orthorhombic NaBa₃Nd₃Si₆O₂₀ (Ama2) was studied in r²SCAN shifted to the HSE06 gap (remark: 4f levels left out), where its onset of direct absorption at 1 per μm equals 6.82 eV, its theoretical onset above band gap equals 0.52 eV, its onset of direct absorption at 10 per μm equals 7.52 eV, its direct absorption at 589 nm equals 0.00 per μm and its efficiency of an ideal solar cell 0.5 μm thick by direct absorption equals 0.0 %.
Within r²SCAN+rVV10, triclinic C₁₆H₁₆N₄O₄ (P1̄) is found to have an electron density of states mass of 4.7 m_e, an effective density of conduction states at 300 K of 2.6e+20 per cm³, a distance to the next conduction band of 0.83 eV, a hole mass of 5.7 m_e, a hole density of states mass of 7.1 m_e and an effective density of valence states at 300 K of 4.7e+20 per cm³.
Within DFT-r2SCAN, tetragonal Y₂IrPt₃Ge₄ (yttrium iridium platinum germanide) (P4̄m2) is found to have a permittivity at 633 nm (ε1) of -4.2 and a permittivity at 633 nm (ε2) of 18.
monoclinic Ba₂AgWO₆ (barium silver tungsten oxide) (C2/m) was studied in DFT-r2SCAN, where its electron mass (along c) equals 0.84 m_e, its electron mass (along b) equals 1.3 m_e and its electron mass (normal to the bc plane) equals 21 m_e.
LaAu3Al2 (Cmcm) was studied in DFT-r2SCAN, where its elastic constant (C44) equals 48.7 GPa, its elastic constant (C55) equals 38.1 GPa and its elastic constant (C66) equals 26.5 GPa.
tetragonal CsRbPbBr₄ (cesium rubidium lead bromide) (I4mm) was studied in DFT-HSE06, where its theoretical least direct gap equals 2.78 eV, its theoretical band gap with spin-orbit coupling equals 1.90 eV and its theoretical least direct gap with spin-orbit coupling equals 1.90 eV.
Within DFT-r2SCAN, monoclinic Ti₂Al₆Si (titanium aluminum silicide) (C2/m) is found to have a nearest neighbours (Ti–Si) of 2.55 Å and a nearest neighbours (Al–Al) of 2.61 Å.
As measured, AuI (P42/ncm) has a density of 8.25 g/cm³ (293 K, pycnometry) and a bulk modulus of 18.1 GPa (295 K, synchrotron powder XRD in a diamond-anvil cell to 3.3 GPa). AuI (P42/ncm) was studied in r²SCAN+rVV10, where its shear modulus equals 7.9 GPa, its Young's modulus equals 20.6 GPa, its Poisson ratio equals 0.31, its density equals 8.43 g/cm³, its hydrostatic bulk modulus equals 17.9 GPa and its universal anisotropy index equals 0.20.
Hf2Zr4C3Sb3 (C2/c) was studied in DFT-r2SCAN, where its energy of formation equals -0.88 eV per atom.
Within DFT-r2SCAN, tetragonal LaPd₂Ge₂ (lanthanum palladium germanide) (P4/nmm) is found to have a volume of 19.5 Å³ per atom.
monoclinic Co-Pd-Pt compound Co₂PdPt₆ (C2/m) was studied in DFT-r2SCAN, where its net moment equals 0.72 μB per atom.
Within r²SCAN+rVV10, orthorhombic LaHP₂O₇·3H₂O (Aea2) is found to have an electrons per atom (filled shells, P 3p) of 1.1, a band centre from the valence band top (filled shells, P 3p) of -5.10 eV, an electrons per atom (filled shells, O 2p) of 5.0 and a band centre from the valence band top (filled shells, O 2p) of -2.83 eV.